First-principles data

Within PBEsol, hexagonal TiC in No. 186 is found to have a density of states at the Fermi level of 0.135 states/eV per atom.

Within SevenNet-l3i5 (machine-learned potential), orthorhombic SnTi2O6 in No. 21 is found to have a formation energy of -2.4 eV per atom.

Within rev-vdW-DF2, tetragonal Al2PAs in No. 115 (on the lattice of Ga2PAs) (remark: without LO-TO splitting) is found to have a highest zone-center phonon frequency of 400 cm⁻¹.

MgAg6Cl8 in Fm-3m (+1.6% biaxial strain in the (110) plane) was studied in GFN1-xTB (tight binding), where its volume equals 22 Å³ per atom.

Within PBEsol, monoclinic PtPd2NiSi4 in No. 6 (-1% uniaxial strain along [100]) is found to have a lattice constant a of 5.393 Å, a lattice constant b of 3.503 Å, a lattice constant c of 5.897 Å, a density of 8.628 g/cm³, a mean distance to the nearest neighbour of 2.371 Å and a shortest distance from Pd to its first shell of neighbours of 2.398 Å.

In experiments on unstrained AlAs (zincblende, F-43m), the smallest direct gap is 2.95 eV (300 K). Within PBEsol, cubic AlAs (-1.5% biaxial strain in the (001) plane) is found to have a calculated smallest direct gap of 1.944 eV.

Measurements on Co (cubic close-packed (fcc), nanocrystalline, Fm-3m) find an ordered moment of 1.8 μB (film, 21.6 nm, for Co, 300 K, SQUID magnetometry). Within AM05, cubic Co in No. 225 is found to have a density of states within about 0.2 eV of the Fermi level of 1.115 states/eV per atom, a mean Fermi velocity of 3.806 10⁵ m/s, a spin polarisation near the Fermi level of -72.38 % and a largest spin moment on one atom of 1.652 μB.

Within r2SCAN, tetragonal WReO6 in No. 123 (+0.75% biaxial strain in the (001) plane) is found to have a density of states within about 0.2 eV of the Fermi level of 0.172 states/eV per atom.